{"formula": "Cu2V3", "sg": "I4/mmm", "case": "pressure: 6 GPa", "xc": "AM05", "volume [Å³/atom]": 12.0}
{"formula": "platinum disulfide", "sg": "P63mc", "xc": "rVV10", "volume [Å³/atom]": 19.8, "measured": "PtS2 (P-3m1): volume 18.26 Å³/atom (diffraction)"}
{"formula": "AgBa2As", "sg": "R-3m", "xc": "TPSSh", "volume [Å³/atom]": 40.6}
{"formula": "Li8SF6", "sg": "R-3", "xc": "PBEsol", "volume [Å³/atom]": 10.5}
{"formula": "rock salt zinc selenide", "case": "+2% (001) biaxial strain", "xc": "PBEsol", "volume [Å³/atom]": 18.8, "measured": "unstrained ZnSe (F-43m): volume 22.76 Å³/atom (diffraction)"}
{"formula": "RuSc2Mg3", "sg": "P4/mmm", "xc": "r2SCAN", "volume [Å³/atom]": 20.9}
{"formula": "Cd4SSeTe2", "sg": "Cm", "xc": "HSEsol", "volume [Å³/atom]": 29.9}
{"formula": "Na3Fr2I2Br3", "sg": "C2/m", "xc": "PET-MAD-S 1.6 (machine-learned potential)", "volume [Å³/atom]": 39.5}